Computed values

Compound	Symmetry	System	Theory	Remark	Result	observed
wurtzite-stannite copper zinc silicon selenide	-	-	r²SCAN	-	median photon energy of the optical transitions 5.097 eV	-
intermetallic SrPdFeBi₂	F222	-	GGA-PBEsol	-	magnetization M 0.00 μ_B/atom	-
MgGeIn₂O₅	P3m1	-	rev-vdW-DF2	doubtful	hole effective mass (harmonic mean over directions) 2.264 mₑ	-
platinum tin selenide (PtSnSe₃)	P1	P1 site ordering	r2SCAN+rVV10	-	crystal density 7.098 g/cc; mean distance to the closest neighbouring atom 2.474 Å; lattice parameter a 7.439 Å; lattice parameter b 7.460 Å; cell length c 10.37 Å	-
intermetallic Mg₃CdHf₄Au₆	Pm	-	r²SCAN	-	ΔE_f -0.40 eV per atom	-
cesium rubidium rhodium oxide (Cs₃RbRhO₄)	Cm	applied [010]–[100] shear of +5.4%	M08-HX	-	largest atomic spin magnetic moment 1.929 μB	-
MnFeCo20Cu2	Amm2	-	GGA-PBEsol	doubtful	crystal density 9.359 g/cc; mean distance to the closest neighbouring atom 2.425 Å; lattice parameter a 11.94 Å; lattice parameter b 4.930 Å; cell length c 8.541 Å; average Cu-site bond length (12 nearest neighbors) 2.471 Å	-
PtB2SiO6	R-3	-	AM05+SOC	-	calculated band-gap energy 0.00 eV	-
lead strontium rhodium oxide (PbSr₂RhO₅)	Immm	-	PET-MAD-S 1.6 (machine-learned potential)	-	bulk modulus K 114 GPa	-
barium strontium copper oxide (Ba₃SrCu₄O₈)	Cm	(010) in-plane biaxial strain of +2%	MACE-MPA-0 (machine-learned potential)	-	total energy per atom referenced to zero strain 6.369 meV/atom; average in-plane stress (tensile positive) 2.979 GPa	-
intermetallic NbW₄	I4/m	-	HSE	-	lowest optical-branch frequency at the BZ center (negative for an imaginary mode) 147.5 cm^-1	-
Zn₃Se₂Te	I4̄m2	-	WC	-	optical absorption threshold at 10 per micron 2.380 eV; R(589 nm) 28.75 %; optical constant n at 589 nm 3.283; optical constant k at λ = 589 nm 0.298; optical constant n at 193 nm 1.783; optical constant k at λ = 193 nm 2.146	-
Ga₂SSe₂	C2/m	in the Sc₂SSe₂ lattice	GW (G0W0@r2SCAN)	-	calculated band-gap energy 1.14 eV	-
AlSeF	C2/m	-	vdW-DF-cx	-	cell volume per atom 18.8 Å³/atom	-
Mg4Sn3	Immm	-	r²SCAN	-	crystal density 4.619 g/cc; mean distance to the closest neighbouring atom 3.125 Å	-
calcium scandium tantalum oxide (Ca₂ScTaO₆)	P4/mmm	-	MS2	doubtful	electron effective mass m* 0.43 mₑ	-
calcium yttrium titanium oxide (Ca₂Y₃TiO₈)	Cm	in the Ca₂Y₃LuO₈ lattice	r²SCAN	-	density of states N(E) averaged over approximately E_F ± 0.4 eV 0.129 states/eV per atom	-
BaPbHf2O6	Fm-3m	-	r²SCAN	-	ΔE_f -3.19 eV per atom	-
ZrNbSe₂Te₂	P3̄m1	in the ZrTiSe₂Te₂ lattice	r2SCAN+rVV10	-	density of states N(E) averaged over approximately E_F ± 0.2 eV 0.592 states/eV per atom	-
hafnium nickel aluminum arsenide (Hf₂Ni₂AlAs)	I4̄2d	-	DD-r2SCANH	-	calculated smallest direct gap 0.855 eV	-
CO2	P42/mnm	at 4 GPa	LDA	without LO-TO splitting	highest phonon wavenumber at q = 0 (without LO–TO splitting) 2391 cm^-1	CO2 (alpha-CO2 (cubic), Pa-3): highest zone-centre phonon 2344 cm⁻¹ (film, 65 K, infrared transmission spectroscopy)
intermetallic Mn₂Fe₉Co	P6̄m2	uniaxial strain ∥ [0001]: -3%	PET-OMat-S (machine-learned potential)	-	total energy per atom referenced to zero strain 11.57 meV/atom; σ (uniaxial, tension positive) -12.79 GPa	-
antiperovskite Cu₄N	-	-	r²SCAN	-	crystal density 7.948 g/cc; mean distance to the closest neighbouring atom 2.072 Å; lattice parameter a 3.827 Å; d_avg (Cu site to first-shell neighbours) 2.442 Å	-
RhNi6Au	P4/mmm	-	PBEsol+DMFT	-	maximum dynamically screened moment of a d shell in the paramagnetic state 0.348 μB; largest instantaneous d-shell magnetic moment 1.228 μB; quasiparticle mass enhancement 2.015	-